According to DFT-LDA, TaRuCo2 [P4/mmm] (-1.2% uniaxial strain along [100]) has an average volume per atom of 12.2 Å³ per atom. According to r²SCAN, HfMnRhFe [F-43m] has a D(E) averaged from about 0.4 eV below to about 0.4 eV above E_F of 0.883 states/eV per atom, a spin polarisation in the vicinity of the Fermi level of -39.68 % and a maximum site-projected spin moment of 3.586 μB. At the DFT-LDA level, Zr4Cr2IrRh intermetallic [P4/mmm] shows a net spin moment of 0.18 Bohr magnetons per atom. At the PET-OMAD-S (machine-learned potential) level, Ag4Hg2S3SeSn2Te4 [Cm] shows an average volume per atom of 28.6 Å³ per atom. At the SevenNet-0 (machine-learned potential) level, Zr4InGa intermetallic [C2/m] (remark: doubtful: it relaxed to a cell whose proportions differ from the given one's by over 8%) shows a bulk modulus B_0 of 108 GPa. At the r²SCAN level, Sc2HfZrRh12 intermetallic [I4/mmm] shows a D(E) averaged from about 0.4 eV below to about 0.4 eV above E_F of 0.873 states/eV per atom. According to PBEsol+DMFT, Sn3NbN (tin niobium nitride) [Pm-3m] has a max. long-lived d moment (PM state) of 0.316 μB, a maximum short-time (τ = 0) d-shell moment of 1.804 μB and a ratio of the quasiparticle effective mass to the band mass of 1.158. According to r²SCAN, Cu2GeHgSe2Te2 [Amm2] has a d_max from Cu to its first coordination shell of 2.571 Å. According to SevenNet-l3i5 (machine-learned potential), GdCoGe3 [I4mm] has a lowest q = 0 optical phonon frequency ν_opt (minus sign if imaginary) of 73.47 1/cm. According to GGA-PBEsol, Zr8Ag4Zn3Hg intermetallic [Immm] has a D(E) averaged from about 0.4 eV below to about 0.4 eV above E_F of 0.936 states/eV per atom. According to GGA-PBEsol, antiperovskite Ba3SnO [Pm-3m] has an average volume per atom of 31.3 Å³ per atom. As measured, it has a volume of 32.34 Å³/atom (diffraction). According to GGA-PBEsol, Fe2Ga2Ir2VZr [P-4m2] has a net spin moment of 0.12 Bohr magnetons per atom.